Computed values

PET-OMat-S+D3(BJ) (machine-learned potential) run on Li2CdSnS4 (space group I-42m) finished: K0 = 43 GPa
DFT-LDA run on cubic W2Pt (space group Fm-3m, #225), in the unit cell of W2Ni finished: density of states N(E) averaged over approximately EF ± 0.2 eV = 0.795 states/eV per atom, ⟨vF⟩ = 6.139 10⁵ m/s
HSE06@PBE run on cubic PbZrO3 (space group Pm-3m), at 2 GPa finished: theoretical E_gap = 3.50 eV
DFT (PBEsol) run on orthorhombic Tl2Ga2SeTe3 (space group Fmm2, #42) finished: theoretical Eg^dir = 0.237 eV
DFT (PBE) run on WTe2, atomically thin sheet, both in-plane lattice constants changed by -1.5% finished: average distance from each atom to its closest neighbor = 2.735 angstrom, thickness excluding van der Waals radii = 3.679 angstrom, shortest W–neighbor distance in the first coordination shell = 2.735 angstrom, distance from W to its farthest first-shell neighbor = 2.735 angstrom
HSE06@PBE run on monoclinic Li2MgGeO4 (space group C2/m, #12) finished: theoretical Eg^dir = 5.279 eV [experiment: Li2MgGeO4 (orthorhombic Pmn2_1, Pmn21): band gap = 5.47 eV (powder, 300 K, diffuse reflectance spectroscopy)]
DFT (PBE) run on tetragonal CsSnClIBr (space group P4/mmm, #123), under uniaxial strain of -2.4% in the [100] direction finished: conduction-band effective mass = 0.09 m0
DFT (PBE) run on rhombohedral NiFe (space group R-3m, #166) finished: density of states N(E) averaged over approximately EF ± 0.2 eV = 0.842 states/eV per atom, ⟨vF⟩ = 3.687 10⁵ m/s, spin polarization around the Fermi energy = -53.88 %, highest spin magnetic moment among all atomic sites = 2.496 μB [experiment: Fe0.5Ni0.5 (alloy, Fm-3m): ordered moment = 2.6 μB (for Fe, neutron diffraction and magnetometry)]
RPBE run on V2RuFe (space group P4/mmm), -1.6% biaxial strain in the (100) plane finished: theoretical E_gap = 0.00 eV
MACE-MPA-0 (machine-learned potential) run on tetragonal Cd2SSe (space group P-4m2, #115) finished: atomic volume = 28.2 A^3/atom
PW91 run on tetragonal perovskite SrRuO3 (space group I4/mcm, #140), biaxially strained by -2.4% in the (001) plane, cell otherwise fixed finished: density of states N(E) averaged over approximately EF ± 0.2 eV = 0.483 states/eV per atom, spin polarization around the Fermi energy = -19.62 %, highest spin magnetic moment among all atomic sites = 1.103 μB [experiment: unstrained SrRuO3 (perovskite, Pnma): ordered moment = 1.4 μB (for Ru, neutron diffraction)]
DFT (PBE) run on Ga2AsBi (space group P3m1), -1% uniaxial strain along [1-100] finished: average lateral strain = 0.257 %
DFT (PBE) run on orthorhombic Pt4AuCuSn2 (space group Amm2, #38) (remark: doubtful: it includes the strain energy of another functional's geometry) finished: formation enthalpy = -0.22 eV/atom
SevenNet-0 (machine-learned potential) run on cubic TaAl12 (space group Im-3, #204) finished: K0 = 86 GPa
DFT (PBEsol) run on tetragonal PtCoSi2 (space group P4/mmm, #123) finished: wavenumber of the lowest-lying optical phonon at the Brillouin zone centre (negative if imaginary) = 43.96 1/cm
DFT (PBE) run on monoclinic Na3WN3 (space group Cc, #9), (010)-plane biaxial strain: +1% (remark: doubtful) finished: harmonic mean of the directional hole effective masses = 3.355 m0
DFT (PBEsol) run on Li2TaNbO6 (space group R3) finished: harmonic mean of the directional hole effective masses = 1.775 m0
WC run on monoclinic CrMn2Te3 (space group C2/m, #12) finished: magnetic moment = 0.69 μB/atom
DFT (PBEsol) run on tetragonal Li2Au (space group I4/mcm, #140) finished: theoretical E_gap = 0.00 eV
HSE06@PBE run on rhombohedral Li8SnO6 (space group R-3, #148), P = 9 GPa finished: theoretical E_gap = 6.42 eV
DFT (PBE) run on tetragonal Co6FeNi7 (space group P4/mmm, #123) finished: magnetic moment = 1.26 μB/atom
DFT (PBE) run on monoclinic Na5InSe2S2 (space group P2_1, #4) finished: theoretical Eg^dir = 1.796 eV
DFT (PBE) run on orthorhombic WRuIrCo (space group Pmmm, #47), under uniaxial strain of +1.5% in the [100] direction finished: density of states N(E) averaged over approximately EF ± 0.2 eV = 0.526 states/eV per atom, ⟨vF⟩ = 4.707 10⁵ m/s
DFT (PBEsol) run on tetragonal C3Si (space group P-4m2, #115), (001)-plane biaxial strain: +1% finished: wavenumber of the lowest-lying optical phonon at the Brillouin zone centre (negative if imaginary) = 469.0 1/cm, mean electronic dielectric constant ε∞ = 7.185
DFT-LDA run on tetragonal Pb3Si (space group P-4m2, #115) finished: theoretical E_gap = 0.00 eV
SevenNet-l3i5 (machine-learned potential) run on orthorhombic Ni8As6BiSb (space group Fmm2, #42), under uniaxial strain of +3% in the [001] direction finished: strain energy per atom = 2.849 meV per atom, σ_uniaxial (tensile > 0) = 1.928 GPa
DFT (PBEsol) run on cubic Cs2NaFeF6 (space group Fm-3m, #225), (001)-plane biaxial strain: -4.5% finished: highest spin magnetic moment among all atomic sites = 4.114 μB, strain energy per atom = 17.46 meV per atom, mean in-plane stress σ∥ (positive = tensile) = -3.914 GPa
DFT (PBEsol) run on orthorhombic SnSiO4 (space group Cmmm, #65), (001)-plane biaxial strain: -1% finished: unit-cell parameter a = 6.213 angstrom, b = 6.373 angstrom, cell length c = 2.977 angstrom, D_calc = 5.940 g cm⁻³, average distance from each atom to its closest neighbor = 1.831 angstrom, shortest O–neighbor distance in the first coordination shell = 1.743 angstrom
DFT (PBE) run on tetragonal Mg2ScNbO6 (space group P4/mmm, #123) finished: atomic volume = 12.8 A^3/atom
LAK run on SnS2, sheet finished: electron affinity (EA) = 5.05 eV
DFT (PBE) run on tetragonal LuBiTi2O6 (space group P4/mmm, #123), P = 6 GPa finished: density of states N(E) averaged over approximately EF ± 0.2 eV = 0.567 states/eV per atom
PET-OMat-S (machine-learned potential) run on tetragonal MnSn2 (space group I4/mcm, #140), under uniaxial strain of -0.5% in the [100] direction finished: atomic volume = 19.3 A^3/atom [experiment: unstrained MnSn2 (I4/mcm): volume = 19.94 Å³/atom (157 K, diffraction)]